Calculated properties

At the DFT-r2SCAN level, Zn2NiCo2Se5 [P-4m2] shows a volume of 21.3 Å³/atom.
As measured, CoKO2 (P4/nmm) has a volume of 14.36 Å³/atom (diffraction). According to DFT-r2SCAN, tetragonal CoKO$_{2}$ [I$\bar{4}$2d] has a volume of 14.6 Å³/atom.
When ThP (Fm-3m) is measured, the volume is 24.69 Å³/atom (diffraction). According to DFT-r2SCAN, NaCl-type ThP has a volume of 25.3 Å³/atom.
According to DFT-r2SCAN, tetragonal ZnNiMn [P4mm] has a volume of 12.7 Å³/atom.